| Crystal | Symmetry | Functional | Result | observed |
|---|---|---|---|---|
| cubic Fe$_3$Co$_4$Ir | Im-3m | DFT-r2SCAN | mass per unit volume 10.35 g/cm3; formation energy with respect to competing phases 31 meV/atom; E$_{coh}$ 5.14 eV atom⁻¹; density of states at the Fermi level 0.72 per eV per atom | - |
| LaBN2 | R-3c | r2SCAN+rVV10 | mass per unit volume 5.72 g/cm3; formation energy with respect to competing phases 19 meV/atom; E$_{coh}$ 6.63 eV atom⁻¹ | - |
| cubic Cs$_2$CaMgF$_6$ | Fm-3m | r2SCAN0 | magnetic moment per atom 0.0 μB per atom | - |
| orthorhombic RbLu$_2$F$_7$ | Cmmm | DFT-r2SCAN | E$_{form}$ -4.1 eV atom⁻¹ | - |
| hexagonal BI$_3$ | P6$_3$/m | r2SCAN+rVV10 | E$_{form}$ -0.1 eV atom⁻¹ | formation enthalpy = -37 kJ/mol |
| Fe2IrSi | P4/nmm | DFT-r2SCAN | magnetic moment per atom 1.3 μB per atom | - |
| trigonal CsSbTeO$_6$ | P312 | DFT-r2SCAN | modulus of rigidity (G) 25 GPa; Young's modulus of elasticity 66 GPa | - |
| monoclinic Ca$_2$GeSiN$_4$ | Cm | DFT-HSE06 | magnetic moment per atom 0.0 μB per atom | - |
| cubic La$_2$MgMnO$_6$ | Fm-3m | r2SCAN+U | magnetic moment per atom 0.0 μB per atom | - |
| Ca2CrRuO6 | #148 | r2SCAN+U | mass per unit volume 4.93 g/cm3; formation energy with respect to competing phases 19 meV/atom | - |
| Li3VO4 | Cmcm | DFT-HSE06 | calculated smallest valence-to-conduction band separation at the same k-point 5.70 eV | Li3VO4 (Pmn21): optical gap = 3.87 eV (single crystal, UV-visible transmission edge) |
| tetragonal UGeO$_4$ | I4$_1$/a | r2SCAN+U | mass per unit volume 8.47 g/cm3; formation energy with respect to competing phases 2 meV/atom | - |